Q: What does LAK give for AuNi3Sn4 (space group P2/m)?
A: The computed band gap E_g is 0.00 eV.

Q: What does SevenNet-0 (machine-learned potential) give for Tl3PBr6 (space group Fm-3m) (remark: without LO-TO splitting)?
A: The ω_max(Γ) is 218 1/cm.

Q: What does PBE+D3(BJ) give for Sb2STe2 (space group P3m1) (-1.2% biaxial strain in the (0001) plane)?
A: The strain component in the direction normal to (0001) is 1.322 %.

Q: What does DFT-PBE give for rock-salt scandium monoarsenide (space group Fm-3m)?
A: The average DOS within approximately ±0.2 eV of the Fermi level is 0.136 states/eV per atom, the G_VRH is 54.69 GPa, the E_Hill is 135.4 GPa, the elastic tensor component C11 is 194.0 GPa, the elastic tensor component C12 is 32.40 GPa and the elastic tensor component C44 is 41.92 GPa.

Q: What does DFT-r2SCAN give for ScGaO3 (space group R32)?
A: The mean atomic volume is 10.7 Å³/atom.

Task: estimate the DFT-PBE result for InGa3Al2P6 (space group Cm) (biaxial ε_∥ = +2.4%, (100) plane).
Answer: computed band gap E_g 1.07 eV

Task: estimate the MACE-MPA-0 (machine-learned potential) result for Hf5ZrN6 (space group P-6m2).
Answer: elastic tensor component C44 126.0 GPa, Poisson's ratio (Voigt–Reuss–Hill average) 0.262, longitudinal acoustic velocity (polycrystalline average) 6.065 km/s, aggregate shear-wave velocity V_S 3.443 km/s and θ_D from elastic constants 501.1 K

Q: What does DFT-PBEsol give for CaMg3H8 (space group Immm) (at p = 1.5 GPa)?
A: The conduction-band effective mass is 0.58 m0.

Task: estimate the DFT-PBE result for D03 Fe3Ga.
Answer: largest local magnetic moment (spin contribution) 2.392 μB
Experiment gives it an ordered moment of 2.5 μB (for Fe).

Task: estimate the DFT (LDA) result for Si6GeSn5 (space group P3m1) (remark: doubtful: it includes the strain energy of another functional's geometry).
Answer: formation enthalpy 0.16 eV atom⁻¹

Task: estimate the DFT-HSE06 result for sodium lanthanum titanate (space group P4/mmm).
Answer: computed minimum vertical band gap 3.663 eV

Task: estimate the WC result for Ge5Sn (space group R32).
Answer: average DOS within approximately ±0.2 eV of the Fermi level 0.501 states/eV per atom

Q: What does DFT-PBE give for CdP (space group Pbca) (lattice parameters set to CdAs values) (remark: doubtful: the gap is so narrow that the bands may be inverted)?
A: The hole effective mass m_h* harmonically averaged over directions is 0.321 m0.

Task: estimate the PET-MAD-S 1.6 (machine-learned potential) result for Li3AuI4 (space group I4/mmm).
Answer: mean atomic volume 27.5 Å³/atom

Q: What does GLLB-SC give for MgCdTi2O6 (space group R3) (+2.4% uniaxial strain along [1-100])?
A: The computed band gap E_g is 5.23 eV.

Q: What does DFT-PBE give for CsMnBi (space group P4/nmm)?
A: The largest local magnetic moment (spin contribution) is 3.893 μB.
In experiments on CsMnBi (P4/nmm), the ordered moment is 4.33 μB (powder, for Mn, 8.5 K, neutron diffraction).

Q: What does HSE06@PBE give for a sheet of Sn2GeSe6?
A: The computed minimum vertical band gap is 1.469 eV.

Q: What does PBE+U give for Na2Li6CrO6 (space group P63cm)?
A: The mean atomic volume is 11.0 Å³/atom.

Task: estimate the DFT-PBE result for BaCaTi2O6 (space group Amm2).
Answer: mean atomic volume 12.7 Å³/atom

Q: What does DFT-PBE give for Pt3PdSi4 (space group Pm)?
A: The shortest Pd–neighbor distance in the first coordination shell is 2.446 Å and the distance from Pd to its farthest first-shell neighbor is 2.931 Å.

Q: What does DFT-PBE give for PbSnSeTe (space group P4/mmm) (biaxial ε_∥ = +1.5%, (001) plane)?
A: The a-axis lattice constant is 4.549 Å, the c-axis lattice parameter is 6.289 Å, the calculated density is 6.794 g cm⁻³, the average nearest-neighbour interatomic distance is 3.144 Å, the shortest Te–neighbor distance in the first coordination shell is 3.144 Å and the distance from Te to its farthest first-shell neighbor is 3.217 Å.

Task: estimate the MACE-MPA-0 (machine-learned potential) result for CdSnSb2 (space group R3m) (+1.5% uniaxial strain along [1-100]).
Answer: E_strained − E_unstrained 0.678 meV atom⁻¹ and uniaxial stress (tension positive) 0.420 GPa

Task: estimate the SCAN result for CaPbNb2O6 (space group P4/mmm).
Answer: average DOS within approximately ±0.2 eV of the Fermi level 0.333 states/eV per atom

Task: estimate the DFT-PBE result for Sn2GeSiO8 (space group Pm).
Answer: computed minimum vertical band gap 1.184 eV

Task: estimate the PBEsol+SOC result for cubic perovskite strontium titanium oxide.
Answer: computed band gap E_g 1.89 eV
Experiment gives SrTiO3 (Pm-3m) a band gap of 3.2 eV (298 K).

Task: estimate the DFT-PBE result for Zr2CN (space group P4/mmm) (uniaxial [001] strain of -3%).
Answer: softest optical mode frequency at q = 0 (negative if unstable) 219.3 1/cm

Task: estimate the DFT-PBEsol result for TaSbO5 (space group P2/m) (biaxial ε_∥ = -2.4%, (001) plane).
Answer: mean atomic volume 11.9 Å³/atom

Q: What does DFT-r2SCAN give for Ca2MgH4P2O10 (space group P-1)?
A: The conduction-band effective mass is 0.48 m0.

Q: What does DFT (LDA) give for Cd3F2Br4 (space group I4/mmm) (remark: doubtful; without LO-TO splitting)?
A: The ω_max(Γ) is 517 1/cm.

Task: estimate the MACE-MPA-0+D3(BJ) (machine-learned potential) result for WMoS3Se (space group P3m1) (biaxial ε_∥ = +1%, (0001) plane).
Answer: E_strained − E_unstrained 3.285 meV atom⁻¹ and ⟨σ_∥⟩ (tension positive) 2.793 GPa

Q: What does DFT-r2SCAN give for Na2PdC2 (space group P-3m1) (at p = 2.5 GPa)?
A: The a-axis lattice constant is 4.309 Å, the c-axis lattice parameter is 5.226 Å, the calculated density is 3.486 g cm⁻³, the average nearest-neighbour interatomic distance is 1.915 Å, the shortest Na–neighbor distance in the first coordination shell is 2.538 Å and the distance from Na to its farthest first-shell neighbor is 2.538 Å.
As measured, Na2PdC2 (P-3m1) at ambient pressure has a = 4.464 Å (powder diffraction).

Task: estimate the MEAM (force field) result for AlN (space group F-43m) (at 3 GPa).
Answer: H − H_WZ 29.17 meV atom⁻¹